* AlB2-type NbB2 (space group P6/mmm): DFT-LDA mean density of states in a window of roughly ±0.2 eV centred on E_F 0.327 states/eV per atom, average v_F 8.356 10⁵ m/s
* ordered PbMo₀.₅W₀.₅O₄ (space group I4̄), uniaxially strained by -3% along [110]: GGA-PBEsol calculated minimum vertical band gap 2.783 eV
* CSi₇ (space group Amm2): DFT-LDA mean density of states in a window of roughly ±0.2 eV centred on E_F 0.085 states/eV per atom
* ordered Cd₀.₄Hg₀.₆Se₀.₄Te₀.₆ (space group Imm2), (001) in-plane biaxial strain of -1.5%: PET-OMat-S (machine-learned potential) strain-induced change in total energy 1.849 meV per atom, average of the two in-plane principal stresses (tension taken as positive) -0.586 GPa
* InTe (space group P6̄m2), (0001) in-plane biaxial strain of -0.75%: PBE+D3(BJ) lowest zone-center optical phonon frequency (negative if imaginary) 19.71 cm⁻¹
* AgAuY₂O₄ (space group P6̄m2): GGA-PBEsol (remark: without LO-TO splitting) highest-frequency Γ mode without LO–TO splitting 668 cm⁻¹
* cubic K₃Sb, pressurized to 1 GPa: GGA-PBE volume per atom 37 Å3/atom; vs measured: K3Sb (Fm-3m) at ambient pressure: volume = 38.29 Å³/atom (diffraction)
* LuTaO₄ (space group P4̄m2), pressurized to 6 GPa: GGA-PBE lattice parameter a 3.536 Å, c lattice constant 5.240 Å, density ρ 10.64 g cm⁻³, average nearest-neighbor distance ⟨d_NN⟩ 2.073 Å, minimum distance from Lu to its nearest neighbors 2.129 Å, longest Lu–neighbour distance in the first coordination sphere 2.129 Å; vs measured: LuTaO4 (phase not stated) at ambient pressure: density = 9.75 g/cm³
* LiTaO₃ (space group Cmcm): GW (G₀W₀@PBE) calculated band gap 5.7 eV; vs measured: LiTaO3 (R3c): band gap = 4.71 eV (UV absorption edge)
* beta-NaFeO2-type ZnGeN₂, uniaxially strained by +1.5% along [010]: GGA-PBE longest Zn–neighbour distance in the first coordination sphere 2.085 Å, mean strain normal to the load axis -0.371 %
* hexagonal BN: GW (G₀W₀@PBE) calculated band gap 5.1 eV; vs measured: band gap = 6.4 eV (hexagonal, approximate)
* Pb₂CGe (space group P4̄m2): GGA-PBE (remark: doubtful) average v_F 4.058 10⁵ m/s
* t-Te: revPBE (remark: doubtful: it relaxed to a cell whose proportions differ from the given one's by over 8%) effective mass of electrons 0.09 m_0; vs measured: electron mass = 0.08 m_e (density-of-states)
* CoNiO₂ (space group R3̄m), uniaxially strained by -0.75% along [0001]: rigid-ion Morse (force field) strain-induced change in total energy 0.454 meV per atom, uniaxial stress (tension positive) -2.056 GPa
* Cs₄TlF₅ (space group C2/m): GGA-PBE volume per atom 27 Å3/atom
* ordered Ba₀.₅Sr₀.₅RuO₃ (space group Imm2): GGA-PBE lattice parameter a 5.663 Å, b lattice parameter 7.997 Å, c lattice constant 5.704 Å, density ρ 6.726 g cm⁻³, average nearest-neighbor distance ⟨d_NN⟩ 2.132 Å
* MnPTe₃ (space group C2/m), under biaxial strain of -3% in the (001) plane, other dimensions fixed: vdW-DF magnetization M 0.0 μ_B/atom
* ordered Hg₀.₅Mg₀.₅Se₀.₅Te₀.₅ (space group R3m), shear strain of +6.75% between the [112̄0] and [0001] directions: GGA-PBEsol strain-induced change in total energy 4.833 meV per atom, σ_shear 0.753 GPa
* CoAg (space group P6₃/mmc), spin-restricted: GGA-PBEsol volume per atom 13 Å3/atom
* ordered GaTe₀.₂₅Se₀.₇₅ (space group P3m1), +1% [0001] uniaxial strain, lateral dimensions fixed: GW (G₀W₀@PBE) calculated minimum vertical band gap 1.233 eV
* ordered HgSe₀.₈Te₀.₂ (space group I4̄m2), uniaxially strained by +2% along [001]: r²SCAN+D4 volume per atom 30 Å3/atom
* NaCrSe₂ (space group R3̄m), uniaxially strained by -0.75% along [11̄00]: GGA-PBEsol (remark: doubtful) effective mass of electrons 0.37 m_0
* VTa₂NbO₈ (space group Imm2): GGA-PBEsol magnetization M 0.2 μ_B/atom
* calcium titanate-type MgAl₂O₄: GGA-PBEsol volume per atom 9 Å3/atom; vs measured: MgAl2O4 (Fd-3m): volume = 9.45 Å³/atom (diffraction)